Simulation summary

Calculations on Pd₂Cd₅Ag [Cmmm, no. 65] with r2SCAN meta-GGA (remark: without LO-TO splitting) yield a highest zone-center phonon of 171 cm⁻¹. Calculations on YHBrI [P6₃mc, no. 186] with r²SCAN+D3(BJ) (remark: without LO-TO splitting) yield a highest zone-center phonon of 1011 cm⁻¹. With GGA-PBEsol, we obtain for rock-salt GaN (remark: without LO-TO splitting) a highest zone-center phonon of 242 cm⁻¹. Experiment gives GaN (F-43m) a highest zone-centre phonon of 552 cm⁻¹. With r2SCAN meta-GGA, we obtain for La2Pt2Zn [Immm] (remark: without LO-TO splitting) a highest zone-center phonon of 169 cm⁻¹.